First-principles data

[PBEsol] intermetallic Co₂PtPd (space group Pmmm): net spin moment = 1.14 μ_B/atom
[PBE] tetragonal perovskite SrRuO₃ (space group I4/mcm), under uniaxial strain of +3% in the [001] direction, other dimensions fixed: net spin moment = 0.40 μ_B/atom [experimental value: unstrained SrRuO3 (orthorhombic distorted perovskite (GdFeO3 type), Pnma): saturation moment per atom 0.28 μB (high-field magnetization)]
[r2SCAN] intermetallic RuCoNi₂Al₅ (space group Pmm2), under 16 GPa pressure (remark: doubtful): net spin moment = 0.33 μ_B/atom
[r2SCAN+rVV10] Ca₂TiRuO₆ (calcium titanium ruthenium oxide) (space group P4/mmm): net spin moment = 0.20 μ_B/atom
[PBEsol] Mn2SeTe (space group P-6m2), -2.4% biaxial strain in the (0001) plane: net spin moment = 0.00 μ_B/atom
[r2SCAN] Cr₂S₃O₉ (space group P6₃/m): net spin moment = 0.00 μ_B/atom
[PBEsol] Ba3Sr3Mn2N6 (space group P-6), +3% biaxial strain in the (0001) plane: net spin moment = 0.15 μ_B/atom
[PBE+U] BaFeCrF₇ (barium iron chromium fluoride) (space group C2/c): net spin moment = 0.00 μ_B/atom
[PBE] intermetallic V₂RuFe (space group P4/mmm), +1.6% (100) biaxial strain, out-of-plane dimension fixed: net spin moment = 0.31 μ_B/atom
[LDA] Cr₃GeO₈ (space group Pmmm): net spin moment = 0.50 μ_B/atom
[PBEsol] B2 CoFe (space group Pm-3m): net spin moment = 2.26 μ_B/atom [experimental value: saturation moment per atom 2.4 μB (nearly complete atomic order)]
[r2SCAN] intermetallic CoAuCuIn (space group F4̄3m): net spin moment = 0.41 μ_B/atom
[PBEsol] MnFe2Ni9 (space group P4/mmm), +2.25% biaxial strain in the (001) plane, other dimensions held: net spin moment = 1.23 μ_B/atom
[PBEsol] Ce4Se3O4 (space group Amm2), on the lattice of La4Se3O4: net spin moment = 0.36 μ_B/atom
[PBEsol] AgCuCoSn (space group F-43m), at 7.5 GPa (remark: doubtful): net spin moment = 0.00 μ_B/atom
[LDA] CoSi₂ (cobalt silicide) (space group Fm3̄m), fixed RuSi₂ cell: net spin moment = 0.00 μ_B/atom